NaSnP [P6_3mc, no. 186] by PBE0@PBE => calculated Eg 1.7 eV; vs observed: band gap 0.95 eV (powder, diffuse reflectance)
NiPdGe2 [Pmn2_1, no. 31], (100) slab, 8.8 Å film by LDA => calculated Eg 0.0 eV
ZnBi [Pbca], (010) surface, 12.2 Å film by GGA-PBE => calculated Eg 0.0 eV
B1 ScS, (110) slab, 3.6 Å film by r²SCAN => calculated Eg 0.0 eV; vs observed: bulk ScS (Fm-3m): band gap 0 eV (metallic, no gap)
HfCl4 [P2/c] by GW (G0W0 from PBEsol) => calculated Eg 6.4 eV
ZrNb3B8 [P6/mmm, no. 191] by GGA-PBE => calculated Eg 0.0 eV
SnGeSeTe [Pm] by rVV10 => calculated Eg 0.4 eV
Bi3SbS2Te3Se [Cm, no. 8] by HSE06+D3(BJ) => calculated Eg 0.6 eV
Co2Pd [Immm, no. 71], (001) slab, 4.0 Å film by GGA-PBEsol => calculated Eg 0.0 eV
CaSi2, (11-20) surface slab, about 12 Å thick, with Sr for the outermost Ca by PBEsol+D3(BJ) => calculated Eg 0.0 eV
Sc5Cl8 [C2/m, no. 12] by PBE+D3(BJ) => calculated Eg 0.0 eV
low cristobalite (SiO2) by PBE+D3(BJ) => calculated Eg 5.6 eV; vs observed: SiO2 (α-quartz, P3121): band gap 8.9 eV
Al2PSb [R3m, no. 160], (11-20) slab, 6.2 Å film by GGA-PBEsol => calculated Eg 0.0 eV
Ga3As2Sb [I-4m2, no. 119] by r²SCAN+D3(BJ) => calculated Eg 0.5 eV
In2PBi [R3m, no. 160], (11-20) slab, 8.8 Å film by GGA-PBEsol => calculated Eg 0.6 eV
GaAlO3 [R3m, no. 160] by HSE06+D3(BJ) => calculated Eg 3.6 eV; vs observed: GaAlO3 (alloy, R-3c): band gap 6.45 eV (film, XPS energy-loss onset)